Within PET-MAD-S 1.6 (machine-learned potential), SnSi<sub>2</sub> in Cm, No. 8 is found to have an E<sub>form</sub> of 0.14 eV/atom.
Within DFT-PBEsol, a neutral Ti monovacancy (VTi) in ordered Zr<sub>0.5</sub>Ti<sub>0.5</sub>N in R-3m, No. 166 (pure-element reservoirs, 28-atom supercell) is found to have a defect formation energy of 3.51 eV.
an ordered SnSe<sub>0.5</sub>Te<sub>0.5</sub>(11-20) slab in R-3m, No. 166 (t<sub>film</sub> = 4.3 Å) was studied in revTPSS, where its CBM depth below vacuum equals 3.66 eV.
NbSF2 in P4/mmm was studied in DFT-PBEsol, where its cell parameter a equals 4.052 Å and its c-axis length equals 4.679 Å.
Within DFT-HSE06, a two-dimensional crystal of BiSbSeS<sub>2</sub> is found to have an ionisation energy of 6.18 eV.
A sheet of β-V2O5 in P21/m (1 layer) was studied in rev-vdW-DF2, where its average electron effective mass equals 0.68 m₀.
Within HSE06@PBE, a neutral Si monovacancy (VSi) (site 1 of 11) in GeSi<sub>11</sub> in P3m1, No. 156 (periodic cell with 48 atoms) is found to have a calculated maximum gap around the Fermi energy of 1.096 eV and a calculated gap between the highest occupied and lowest unoccupied levels of 1.096 eV.
A (10-10)-oriented surface of yuanjiangite (SnAu) (t<sub>film</sub> = 11.3 Å) was studied in DFT-PBE, where its N(E) within ~0.2 eV of E<sub>F</sub> equals 0.537 states/eV per atom.
Ga5PAs2Sb2 in Imm2 was studied in DFT-PBE, where its K<sub>0</sub> equals 55 GPa.
Within RPBE, a sheet of As2Se3 is found to have an ionisation energy of 4.87 eV.
Mo on the Ta site (MoTa) (site 1 of 3) in NbTa<sub>3</sub>N<sub>4</sub>O<sub>4</sub> in Cm, No. 8 (substituted fraction x = 1/12) was studied in DFT-r2SCAN (remark: doubtful: differences from other cells or methods may come from unequal k-meshes, smearings or other settings), where its maximum atom-resolved spin moment equals 0.426 μ_B.
Within DFT-PBE, NbHfO4 in P-4m2 (remark: doubtful) is found to have a N(E) within ~0.4 eV of E<sub>F</sub> of 0.520 states/eV per atom.
Within PBE+D3(BJ), the neutral H interstitial (H<sub>i</sub>) in MoTiS<sub>4</sub> in P-6m2, No. 187 (periodic cell with 24 atoms) is found to have a N(E) within ~0.4 eV of E<sub>F</sub> of 0.240 states/eV per atom.
Experiment gives Pt2Si (I4/mmm) a work function of 5.17 eV (photoemission in ultrahigh vacuum). a Pt<sub>2</sub>Si(100) slab in I4/mmm, No. 139 (t<sub>film</sub> = 9.8 Å) was studied in DFT-PBEsol, where its workfunction equals 5.30 eV.
Within revPBE, a neutral Ge antisite on the Sn site (GeSn) in ordered Sn<sub>0.25</sub>Ge<sub>0.75</sub> in P6<sub>3</sub>mc, No. 186 (32-atom cell, Sn-rich growth conditions) (remark: doubtful: it includes the strain energy of another functional's geometry) is found to have a defect formation energy of -0.32 eV.
A two-dimensional crystal of ordered HfS<sub>1.5</sub>Se<sub>0.5</sub> was studied in DFT-r2SCAN, where its CBM depth below vacuum equals 5.06 eV.
Measurements on LiNbO3 (R3c) find an electron affinity of 1.5 eV. The (11-20) surface of ferroelectric LiNbO3 in R3c (10.3 Å film) was studied in DFT-PBEsol, where its CBM depth below vacuum equals 3.86 eV.
Within DFT-r2SCAN, MoWNb in Fmm2, No. 42 is found to have a volume of 16.4 Å³/atom.
2H-AlAuO<sub>2</sub> was studied in DFT-PBE, where its cell parameter a equals 2.932 Å, its c-axis length equals 12.32 Å, its D<sub>calc</sub> equals 9.263 g/cm³, its mean nearest-neighbour distance equals 1.989 Å and its shortest interatomic contact equals 1.941 Å.
C40 TaSi<sub>2</sub> in P6<sub>4</sub>22, No. 181 was studied in vdW-DF2, where its N(E) within ~0.2 eV of E<sub>F</sub> equals 0.333 states/eV per atom.
A two-dimensional crystal of VHfS<sub>4</sub> in C2/m, No. 12 (1-layer) was studied in PBE+D3(BJ), where its degree of spin polarisation around E<sub>F</sub> equals 89.68 % and its maximum atom-resolved spin moment equals 0.961 μ_B.
A two-dimensional crystal of ReMoS<sub>4</sub> in C2/m, No. 12 (1-layer) was studied in DFT (LDA), where its N(E) within ~0.2 eV of E<sub>F</sub> equals 0.516 states/eV per atom.
Within LDA+U, Cu on the Zn site (CuZn) (site 2 of 2) in ordered Mg<sub>0.5</sub>Zn<sub>0.5</sub>O in P3m1, No. 156 (substituted fraction x = 1/8) is found to have a total spin magnetic moment of the cell of 1 μ_B and a maximum atom-resolved spin moment of 0.550 μ_B.
A neutral Hf monovacancy (VHf) in Zr<sub>2</sub>HfN<sub>3</sub> in P-3m1, No. 164 (pure-element reservoirs, 24-atom supercell) was studied in WC (remark: doubtful: it includes the strain energy of another functional's geometry), where its defect formation energy equals 3.09 eV.